Computed values

When wurtzite indium arsenide in P63mc, No. 186 is calculated with LDA, the volume is 27.3 Å³ per atom. In the lab, InAs (F-43m) shows a volume of 27.79 Å³/atom (diffraction). When Co2Pd in P-3m1, No. 164 (-3% biaxial strain in the (0001) plane) is calculated with MACE-MPA-0 (machine-learned potential) (remark: without LO-TO splitting), the highest zone-center phonon frequency is 260 cm⁻¹. We ran PBE on TaSiC2 in P3m1, No. 156 and found that its density of states within about 0.2 eV of the Fermi level is 0.491 states/eV per atom and its mean Fermi velocity is 3.250 10⁵ m/s. When HfZr4S10 in R-3m is calculated with PBE, the formation energy is -1.28 eV per atom. When Fe3RuPtNi in P3m1, No. 156 is calculated with PBE (remark: not the ground state), the density of states within about 0.2 eV of the Fermi level is 1.155 states/eV per atom, the spin polarisation near the Fermi level is 28.76 % and the largest spin moment on one atom is 2.520 μB. We ran r²SCAN on YScInN3 in P3m1, No. 156 (+3.6% shear strain between [11-20] and [0001]) (remark: without LO-TO splitting) and found that its highest zone-center phonon frequency is 608 cm⁻¹. When Mg2GeSiN4 in I-4 (at 10 GPa) is calculated with PET-OMat-S (machine-learned potential), the volume is 10.8 Å³ per atom. We ran PBE on PbCaO2 in P-6m2 and found that its formation energy is -1.80 eV per atom. We ran WC on FePtB2 in Pmc21 (remark: doubtful: the average over energy may be far from the value at the Fermi level itself, and can even change the other way) and found that its density of states within about 0.2 eV of the Fermi level is 0.406 states/eV per atom. When SrAl2TiO6 in Imm2, No. 44 (-3% biaxial strain in the (010) plane, other dimensions held) is calculated with PBE, the mean in-plane stress, positive in tension is -14.37 GPa. When ZnCd2Hg3S3Te3 in Cm (+1% biaxial strain in the (001) plane, other dimensions held) is calculated with PET-OMat-S (machine-learned potential), the energy relative to the unstrained cell is 1.733 meV/atom and the mean in-plane stress, positive in tension is 0.895 GPa. We ran PBEsol on La3Sb5O12 in I-43m, No. 217 and found that its density is 5.903 g/cm³, its mean distance to the nearest neighbour is 2.050 Å, its lattice constant a is 11.11 Å and its mean distance from the La site to its 4 nearest neighbours is 2.362 Å. We ran r²SCAN on Hf2CN in P2/m, No. 10 and found that its density is 13.28 g/cm³, its mean distance to the nearest neighbour is 2.274 Å, its lattice constant a is 5.600 Å, its lattice constant b is 3.237 Å, its lattice constant c is 7.923 Å and its β of the conventional cell is 90.01 °. We ran HSE06 on ordered PbZr0.5Ti0.5O3 in P4mm, No. 99 (-3% biaxial strain in the (001) plane) and found that its theoretical smallest direct gap is 3.869 eV. We ran r²SCAN on ordered Ge0.5Si0.5O2 in P-6m2, No. 187 (at 2 GPa) and found that its volume is 18.4 Å³ per atom. When Na3In in Fm-3m, No. 225 (on the lattice of Na3Hg) is calculated with LDA, the density of states within about 0.2 eV of the Fermi level is 0.500 states/eV per atom and the mean Fermi velocity is 6.880 10⁵ m/s.